compound & symmetry & case & experiment & functional & remark & highest Γ-point phonon frequency [cm⁻¹] \\
\hline
orthorhombic ordered AlP$_{0.25}$As$_{0.75}$ & Pmm2 & - & - & GFN1-xTB (tight binding) & without LO-TO splitting & 404 \\
HfZrPdAl & F-43m & - & - & PET-OMat-S (machine-learned potential) & without LO-TO splitting & 237 \\
rhombohedral ordered Ga$_{0.5}$Al$_{0.5}$P$_{0.5}$Sb$_{0.5}$ & R3m & - & - & PET-OMat-S+D3(BJ) (machine-learned potential) & without LO-TO splitting & 386 \\
trigonal ordered Sc$_{0.5}$Al$_{1.5}$YN$_{3}$ & P3m1 & - & - & MACE-MPA-0 (machine-learned potential) & without LO-TO splitting & 752 \\
3R-tungsten disulfide & - & - & WS2 (P63/mmc): highest zone-centre phonon 438.3 cm⁻¹ (powder, 300 K, infrared reflectance) & GFN1-xTB (tight binding) & without LO-TO splitting & 445 \\
orthorhombic SnTiO$_{2}$S$_{2}$ & Cmmm & - & - & MACE-MPA-0 (machine-learned potential) & without LO-TO splitting & 592 \\
CeO & Fm-3m & -0.5% biaxial strain in the (111) plane & - & PBEsol & without LO-TO splitting & 381 \\
hexagonal potassium silver selenide (K$_{5}$AgSe$_{3}$) & P$\bar{6}$2m & - & - & r²SCAN+rVV10 & without LO-TO splitting & 175 \\
tetragonal samarium manganese silicide (SmMn$_{2}$Si$_{2}$) & I4/mmm & under biaxial strain of -1% in the (001) plane & - & MACE-MPA-0 (machine-learned potential) & without LO-TO splitting & 347 \\
tetragonal Ti$_{2}$TaNi$_{2}$Al$_{11}$ intermetallic & P4mm & - & - & PET-OMat-S (machine-learned potential) & without LO-TO splitting & 363 \\
HfSiC2 & R3m & - & - & PBEsol & without LO-TO splitting & 782 \\
tetragonal K$_{2}$SnBrClI$_{4}$ & I4mm & - & - & PBEsol & without LO-TO splitting & 268 \\
Mo6BC3 & Amm2 & - & - & PET-OMAD-S (machine-learned potential) & without LO-TO splitting & 575 \\
titanium bismuth scandium oxide TiBiSc2O6 & R3 & - & - & PET-OMat-S (machine-learned potential) & without LO-TO splitting & 601 \\
orthorhombic CaCuOS & Pmmm & - & - & MACE-MPA-0 (machine-learned potential) & without LO-TO splitting & 424 \\
wurtzite InSb & P63mc & +2.25% shear strain between [0001] and [11-20] & unstrained InSb (zinc blende, F-43m): highest zone-centre phonon 180 cm⁻¹ (Raman spectroscopy) & r²SCAN & without LO-TO splitting & 176 \\